DFT results

As4Cd2SiSn in I-4 / HSE06 with spin-orbit coupling where it matters, over all directions / electron effective mass m*: 0.07 m_e
HoNaSe2 in R-3m / r2SCAN / atomic volume: 25.2 Å³ per atom
Nb3Mo3SnGe in R3, (12-32) surface / r2SCAN / surface energy γ: 2.41 J m-2
FGdHI in R-3m / r2SCAN / shear modulus G: 16 GPa / modulus of elasticity: 39 GPa
Zr3InN in Pm-3m / PBEsol / density: 7.49 g/cc / formation energy ΔEcp relative to the most competing phases: 64 meV atom⁻¹ / electronic density of states at the Fermi level N(EF): 0.79 per eV per atom
CuInSe4Sn in I-4, (100) slab / r2SCAN / valence band maximum below the vacuum level: 5.63 eV
AsBO5Pb in P31, (10-10) slab / r2SCAN / surface energy γ: 0.42 J m-2
hexagonal Al2BaO4 in P63 / HSE06 / calculated Eg (direct): 5.85 eV [experiment: optical gap = 6.5 eV (roughly, at 10 K, by ultraviolet excitation spectroscopy, on a powder)]
Mg2ScO3 in Immm / r2SCAN / formation enthalpy: -2.87 eV per atom
ordered Ba0.8Sr0.2O in R-3m / r2SCAN / bulk modulus B: 79 GPa
BCa3O3P in P63/mmc / r2SCAN+rVV10 / κph,a (300 K, r2SCAN BTE): 3.63 W/(m K) / κ_lat,b (300 K, BTE, r2SCAN): 3.63 W/(m K) / lattice thermal conductivity along the c axis at 300 K (BTE, r2SCAN): 4.14 W/(m K) / phonon mean-free-path at a normalised accumulated thermal conductivity of 0.5 at 300 K (Peierls–Boltzmann equation, r²SCAN): 15.1 nm / isotropic average of the lattice thermal conductivity tensor at 300 K without isotopic disorder (phonon Boltzmann equation, r2SCAN meta-GGA): 3.87 W/(m K) / fractional four-phonon contribution to the inverse lifetime of heat-carrying phonons at 300 K from Boltzmann transport theory at the r2SCAN level: 10.1 %
Au2InMg3 in Pmc21 / r2SCAN / intermediate-to-maximum principal plasma frequency ratio: 0.86 / total solar absorptance of a smooth, flat surface: 21 % / T_vis (daylight, 200 nm thick film): 0.00 % / −ε1/ε2 at 555 nm: 1.00 / reflectance R at λ = 555 nm: 73 % / reflectance contrast between polarisations at 555 nm: 12 points
HgBeTe2 in I-42d, (100) surface / r2SCAN+rVV10 / surface energy γ: 0.51 J m-2
GaPrTe2 in Cmcm / r2SCAN+rVV10 / formation enthalpy: -1.16 eV per atom
GeSc5Se5 in C2/m / r2SCAN / atomic volume: 22.1 Å³ per atom
pyrite-type CdS2 in Pa-3 / HSE06 / calculated bandgap: 2.20 eV